[r2SCAN+D3(BJ)] β-bismuth(I) iodide: a-axis lattice constant = 14.82 angstrom, unit-cell edge length b = 4.378 angstrom, c lattice constant = 10.60 angstrom; vs lab value: a = 14.353, b = 4.423, c = 10.476 Å (beta, monoclinic base-centred, single crystal, 296 K, single-crystal X-ray diffraction, on the paper's own axes)
[DFT (r2SCAN)] Ti2ZnSb3 [P-4m2], Cd(Zn) defect, 1 out of 4: a-axis lattice constant = 3.858 angstrom, c lattice constant = 8.277 angstrom, mean distance between the dopant and its 8 nearest neighbours = 2.886 angstrom, volume change per atom = 1.700 %
[hybrid DFT (HSE06)] Pb2PdCl6 [P21/c], Br(Cl) defect (site 3 of 3), 8.33% Br substitution: a-axis lattice constant = 9.560 angstrom, unit-cell edge length b = 6.687 angstrom, c lattice constant = 7.944 angstrom, mean distance between the dopant and its 3 nearest neighbours = 2.991 angstrom, volume change per atom = 1.654 %
[DFT (r2SCAN)] MgRh2 [Fd-3m]: a-axis lattice constant = 7.237 angstrom
[DFT (r2SCAN)] FeCo5Ga6 [Immm]: a-axis lattice constant = 4.021 angstrom, unit-cell edge length b = 5.696 angstrom, c lattice constant = 12.06 angstrom, theoretical density = 9.247 g/cm³, mean nearest-neighbor separation = 2.455 angstrom, minimum interatomic distance = 2.452 angstrom
[DFT (PBEsol)] europium(II) molybdate (EuMoO4) [C2/c]: a-axis lattice constant = 7.482 angstrom, unit-cell edge length b = 11.51 angstrom, c lattice constant = 5.290 angstrom
[DFT (r2SCAN)] ordered In0.25Ga0.5Al0.25Sb [C2], Cd(In) defect, 1 out of 6: a-axis lattice constant = 8.827 angstrom, unit-cell edge length b = 12.52 angstrom, c lattice constant = 4.408 angstrom, mean distance between the dopant and its 4 nearest neighbours = 2.754 angstrom, volume change per atom = -0.225 %
[DFT (r2SCAN)] metacinnabar (mercuric sulfide), Cl(S) defect, 6.25% Cl substitution: a-axis lattice constant = 5.966 angstrom, mean distance between the dopant and its 4 nearest neighbours = 2.904 angstrom, volume change per atom = 1.912 %
[DFT (r2SCAN)] Ba3LaO4 [P-1], N(O) defect (next to 4 Ba and 2 La), 1 out of 16: a-axis lattice constant = 3.817 angstrom, unit-cell edge length b = 6.679 angstrom, c lattice constant = 6.698 angstrom, mean distance between the dopant and its 6 nearest neighbours = 2.709 angstrom, volume change per atom = 0.812 %
[DFT (r2SCAN)] C15 NbCr2, Al(Nb) defect, 1 out of 8: a-axis lattice constant = 6.886 angstrom, mean distance between the dopant and its 16 nearest neighbours = 2.856 angstrom, volume change per atom = -1.210 %
[DFT (r2SCAN)] ordered ZnS0.5Se0.5 [Pm]: a-axis lattice constant = 6.764 angstrom, unit-cell edge length b = 3.906 angstrom, c lattice constant = 12.79 angstrom
[DFT (r2SCAN)] MgTi2C [R-3m], Si(C) defect, 1 out of 7: a-axis lattice constant = 3.149 angstrom, c lattice constant = 22.31 angstrom, mean distance between the dopant and its 6 nearest neighbours = 2.367 angstrom, volume change per atom = 4.001 %
[DFT (r2SCAN)] Rh2ZnB [Cmcm]: a-axis lattice constant = 2.902 angstrom, unit-cell edge length b = 11.48 angstrom, c lattice constant = 5.675 angstrom, theoretical density = 9.905 g/cm³, mean nearest-neighbor separation = 2.234 angstrom, minimum interatomic distance = 2.155 angstrom
[DFT (r2SCAN)] RbCuC2 [P42/mmc], K substituting for Rb, 1 in 8: a-axis lattice constant = 4.891 angstrom, c lattice constant = 8.238 angstrom, mean distance between the dopant and its 8 nearest neighbours = 3.186 angstrom, volume change per atom = -1.199 %
[DFT (r2SCAN)] Y2Ga2Se [R-3m], S(Se) defect, 1 out of 7: a-axis lattice constant = 4.103 angstrom, c lattice constant = 22.79 angstrom, mean distance between the dopant and its 6 nearest neighbours = 2.890 angstrom, volume change per atom = -0.726 %
[DFT (r2SCAN)] ordered In0.5Ga0.5P0.75As0.25 [Pm], Pb(In) defect (site 1 of 4), 1 out of 8: a-axis lattice constant = 7.082 angstrom, unit-cell edge length b = 4.052 angstrom, c lattice constant = 13.54 angstrom, mean distance between the dopant and its 4 nearest neighbours = 2.677 angstrom, volume change per atom = 1.424 %
[DFT (r2SCAN)] Y5Te [P4/mmm], Br substituting for Te, 1 in 4: a-axis lattice constant = 3.805 angstrom, c lattice constant = 12.89 angstrom, mean distance between the dopant and its 8 nearest neighbours = 3.261 angstrom, volume change per atom = 0.483 %
[DFT (r2SCAN)] Cr3Mn3Te8 [R-3m], Mg(Mn) defect (6-fold site), 1 out of 6: a-axis lattice constant = 8.188 angstrom, c lattice constant = 20.05 angstrom, mean distance between the dopant and its 6 nearest neighbours = 2.886 angstrom, volume change per atom = 0.256 %
[DFT (r2SCAN)] ordered GaP0.25As0.5Sb0.25 [P-4m2]: a-axis lattice constant = 4.059 angstrom, c lattice constant = 11.45 angstrom
[hybrid DFT (HSE06)] bismuth(III) phosphate (BiPO4) [Cmcm], Se(O) defect (site 2 of 2), 12.5% Se substitution: a-axis lattice constant = 6.989 angstrom, unit-cell edge length b = 6.702 angstrom, c lattice constant = 8.767 angstrom, average distance from the dopant site to its nearest neighbor = 2.204 angstrom, volume change per atom = 25.57 %
[DFT (PBEsol)] RbK2ReO4 [I-4]: a-axis lattice constant = 6.236 angstrom, theoretical density = 4.477 g/cm³, mean nearest-neighbor separation = 2.154 angstrom, average nearest-neighbor distance around K (CN = 4) = 2.668 angstrom
[DFT (r2SCAN)] YRhH6 [R-3m], Hf(Y) defect, 1 out of 8: a-axis lattice constant = 4.380 angstrom, c lattice constant = 11.65 angstrom, mean distance between the dopant and its 12 nearest neighbours = 2.263 angstrom, volume change per atom = -1.900 %
[hybrid DFT (HSE06)] ordered AgAlS0.5Se1.5 [C2]: a-axis lattice constant = 12.25 angstrom, unit-cell edge length b = 5.976 angstrom, c lattice constant = 5.904 angstrom, theoretical density = 4.691 g/cm³, mean nearest-neighbor separation = 2.391 angstrom, lattice angle β of the conventional cell = 118.1 deg
[DFT (r2SCAN)] Nb2RuB2 [P4/mnc], Ga substituting for B, 1 in 16: a-axis lattice constant = 5.942 angstrom, c lattice constant = 6.854 angstrom, average distance from the dopant site to its nearest neighbor = 2.124 angstrom, volume change per atom = 2.102 %